Simulation summary

According to r²SCAN+D3(BJ), alpha-KrF2 (I4/mmm) (at 1.5 GPa) has an average volume per atom of 16.6 Å3/atom. At the EAM (force field) level, C15 ZrCo2 (Fd-3m) shows an average volume per atom of 13.9 Å3/atom. In experiments on it, the volume is 13.89 Å³/atom (diffraction). At the DFT-LDA level, rocksalt stannous selenide (Fm$\bar{3}$m) (started as Pmmn) shows an average volume per atom of 25.7 Å3/atom. In experiments on it, the volume is 27.27 Å³/atom (diffraction). According to r²SCAN, Zr2CoNiPb2 (P-4m2) has an average volume per atom of 20.0 Å3/atom. According to GGA-PBEsol, the Co-Pt-Ni compound Co$_2$Pt$_2$Ni$_3$ (Cm) has an average volume per atom of 11.9 Å3/atom. According to r²SCAN, the Mn-Fe-Pt-Ni compound MnFe$_4$Pt$_3$Ni$_4$ (Pmmm) has an average volume per atom of 12.7 Å3/atom. At the r²SCAN+D3(BJ) level, POF (P2$_1$) (+1.2% uniaxial strain along [001]) shows an average volume per atom of 15.6 Å3/atom. At the BEEF-vdW level, TaPt2Ni (I4/mmm) shows an average volume per atom of 14.9 Å3/atom. At the GGA-PBEsol level, SrLi2Au2Al2 (R-3m) shows an average volume per atom of 20.3 Å3/atom. According to MACE-MPA-0 (machine-learned potential), Lu$_2$Fe$_2$O$_3$Se$_2$ (I4/mmm) has an average volume per atom of 16.1 Å3/atom. At the r²SCAN+SOC level, indium monochloride (Fm$\bar{3}$m) shows an average volume per atom of 32.5 Å3/atom. Experiment gives InCl (P213) a volume of 29.56 Å³/atom (diffraction). According to HSEsol, the Mg-Ir-Ni-Ga compound MgIrNiGa (F$\bar{4}$3m) has an average volume per atom of 13.1 Å3/atom.